Simulation summary

Calculations on CuAu-ordered copper indium selenide with LDA yield an average volume per atom of 24.1 Å³ per atom. Experimentally, CuInSe2 (I-42d) has a volume of 24.29 Å³/atom (diffraction). With r2SCAN, we obtain for H4NiO2Br2 (C2/m) a total magnetic moment per atom of 0.22 μB/atom. Calculations on MgScGa6 (P4/mmm) with optB86b-vdW yield a density of states within about 0.2 eV of the Fermi energy of 0.476 states/eV per atom. Calculations on Sr3La4O9 (R32) with PBEsol yield an elastic constant C13 of 61.18 GPa, an elastic constant C33 of 164.2 GPa, an elastic constant C44 of 24.98 GPa, a Poisson's ratio (Voigt–Reuss–Hill average) of 0.355, a longitudinal sound speed in the polycrystalline material of 5.096 km s⁻¹ and a v_t (polycrystal) of 2.413 km s⁻¹. Calculations on Mg3Ga2O6 (R3m) ((0001) in-plane biaxial strain of -2.4%) with PBEsol yield a lowest optical-branch frequency at the BZ center (negative for an imaginary mode) of 58.46 1/cm, a mean electronic dielectric constant ε_∞ of 3.579, a static refractive index n(0) averaged over directions of 1.892 and a double refraction (n_e − n_o) of -0.038. With r2SCAN+D3(BJ), we obtain for TlIn3H4Te4 (P1) an electron effective mass m* of 0.40 m0. Calculations on InGa4P2As3 (I-4m2) with HSE06 yield a calculated smallest valence-to-conduction band gap at the same k-point of 1.509 eV. With HSE06, we obtain for B1 hafnium(III) nitride (uniaxially strained by +0.8% along [111]) a density of states within about 0.2 eV of the Fermi energy of 0.265 states/eV per atom, a mean Fermi velocity ⟨v_F⟩ of 12.31 10⁵ m/s, a strain energy of 0.508 meV per atom and a uniaxial stress σ (positive in tension) of 2.125 GPa.